MnFe2Pt4Pd5 (Pmmm) by PBEsol -> net magnetization 1.08 Bohr magnetons per atom
shandite-type Co₃Sn₂S₂ by LAK -> net magnetization 0.44 Bohr magnetons per atom [measured: saturation moment per atom = 0.124 μB (shandite, single crystal)]
CsCl-type HfCo, 4 GPa by LDA (remark: not the ground state; doubtful) -> net magnetization 0.00 Bohr magnetons per atom
VNbSe₄ (P2₁/c, monoclinic) by r2SCAN -> net magnetization 0.33 Bohr magnetons per atom
ordered Cd₂MnSe₁.₅Te₁.₅ (Pm, monoclinic), biaxial ε∥ = -1.2%, (001) plane by HSE06 -> net magnetization 0.83 Bohr magnetons per atom
Mn3VO4F3 (R3) by PBE+U -> net magnetization 0.00 Bohr magnetons per atom
Fe (Im3̄m, cubic), initial structure: Fmmm by RPBE -> net magnetization 2.30 Bohr magnetons per atom [measured: saturation moment per atom = 2.2 μB (bulk)]
Cr2GeO4F2 (Pnma), on the lattice of V2GeO4F2 by r2SCAN -> net magnetization 0.67 Bohr magnetons per atom
CoNiIn₂ (P4/mmm, tetragonal) by WC -> net magnetization 0.14 Bohr magnetons per atom
TiWCo₄ (F4̄3m, cubic) by PBE -> net magnetization 0.19 Bohr magnetons per atom
GdCrGe₃ (P6₃/mmc, hexagonal) by WC -> net magnetization 1.65 Bohr magnetons per atom
FePt (Pm3̄m, cubic) by PBEsol (remark: not the ground state) -> net magnetization 1.70 Bohr magnetons per atom [measured: FePt (L1_0, P4/mmm): saturation moment per atom = 1.7 μB (approximate value, magnetometry)]
ilmenite-type MnGeO₃ (R3̄, rhombohedral) by MS2 -> net magnetization 0.00 Bohr magnetons per atom
ordered MnSe₀.₅Te₀.₅ (P2/m, monoclinic), under uniaxial strain of -3% in the [001] direction by PBE -> net magnetization 0.00 Bohr magnetons per atom
MnPdCuGe (I4₁/amd, tetragonal) by PBE -> net magnetization 0.71 Bohr magnetons per atom
spinel ZnCr₂S₄, (001) plane strained biaxially by -2.4%, remaining dimensions unchanged by PBE -> net magnetization 0.85 Bohr magnetons per atom [measured: unstrained ZnCr2S4 (Fd-3m): saturation moment per atom = 0.8571 μB (single crystal, in a saturating field, 1.5 K, pulsed-field magnetisation)]
ordered ReSe₀.₂₅Te₁.₇₅ (P3m1, trigonal), with the lattice vectors of W₄SeTe₇ by rev-vdW-DF2 -> net magnetization 0.00 Bohr magnetons per atom
Co₂Fe (I4/mmm, tetragonal) by r2SCAN -> net magnetization 2.10 Bohr magnetons per atom
Mn₂Ag₄GaSn (R3̄m, rhombohedral) by PBE -> net magnetization 1.03 Bohr magnetons per atom
InLiMn2O4 (Pmm2) by PBEsol -> net magnetization 1.24 Bohr magnetons per atom
RuCrN₂ (P3m1, trigonal), with the lattice vectors of RuWN₂ by PBE -> net magnetization 0.39 Bohr magnetons per atom
Zr3Mn8Si (P3m1), -1.2% uniaxial strain along [0001] by PBEsol -> net magnetization 0.03 Bohr magnetons per atom
In₃V₂As₃ (R32, rhombohedral) by r2SCAN -> net magnetization 0.56 Bohr magnetons per atom
Gd₂AsO₂ (I4/mmm, tetragonal) by LAK -> net magnetization 2.80 Bohr magnetons per atom
Mn₂PI (Cm, monoclinic), under uniaxial strain of -2% in the [100] direction by HSE06 -> net magnetization 0.00 Bohr magnetons per atom
MnFePt₄Al₂ (R3̄m, rhombohedral) by PBEsol -> net magnetization 0.92 Bohr magnetons per atom
CrHf₄NbN₆ (P3̄m1, trigonal) by LAK -> net magnetization 0.17 Bohr magnetons per atom
TiVO₄ (I4̄m2, tetragonal), (001) plane strained biaxially by +3.6%, remaining dimensions unchanged by PW91 -> net magnetization 0.17 Bohr magnetons per atom
Fe₂Ni₅ (C2/m, monoclinic), (001) plane strained biaxially by +4.5%, remaining dimensions unchanged by revPBE -> net magnetization 1.24 Bohr magnetons per atom
NaFeNb2O6 (P4/mmm), at 5 GPa by PBEsol (remark: doubtful: the cells may be in different spin or electronic states, so their differences needn't come from the stated change) -> net magnetization 0.33 Bohr magnetons per atom
HgMn2SSe2 (Imm2), on the lattice of HgZn2SSe2 by PBE -> net magnetization 1.66 Bohr magnetons per atom
CuSn3O4, sheet, +6% uniaxial strain in its plane, at right angles to a shortest lattice vector by PBEsol -> net magnetization 0.07 Bohr magnetons per atom